compound & symmetry & functional & magnetic moment [μB per atom] & measured \\
\hline
Ag$_3$Ta$_5$S$_{12}$ & Cm & r2SCAN meta-GGA & 0.00 & - \\
Mn$_2$TeO$_6$ & P312 & r2SCAN meta-GGA & 0.00 & - \\
TlFeCl4 & R3 & r²SCAN+U+rVV10 & 0.00 & - \\
KMnWBr$_6$ & Cm & r²SCAN+U+rVV10 & 0.00 & - \\
YScN$_2$ & R$\bar{3}$m & GGA-PBE & 0.00 & - \\
LaMg$_2$Ni & Cmcm & r2SCAN meta-GGA & 0.00 & - \\
K$_2$NiH$_4$ & I4/mmm & r2SCAN meta-GGA & 0.00 & - \\
Cs2Se & Pnma & r2SCAN meta-GGA & 0.00 & - \\
K$_2$HAsO$_4$ & P2$_1$ & r2SCAN meta-GGA & 0.00 & - \\
GaVO$_3$ & R3c & GGA-PBE & 0.40 & - \\
BaZnSi$_2$O$_6$ & I4/m & GGA-PBE & 0.00 & - \\
CsSrBr$_3$ & Pnma & r2SCAN meta-GGA & 0.00 & - \\
Fe2RuSi & F-43m & r2SCAN meta-GGA & 1.30 & Fe2RuSi (Fm-3m): saturation moment per atom = 1.218 μB (saturation magnetization at 5 K) \\
NaBaBi & F$\bar{4}$3m & r2SCAN meta-GGA & 0.00 & - \\
Sr$_2$ZrGeO$_6$ & I4/m & r2SCAN meta-GGA & 0.00 & - \\
Ag2HgGeTe4 & I-4 & r²SCAN+rVV10 & 0.00 & - \\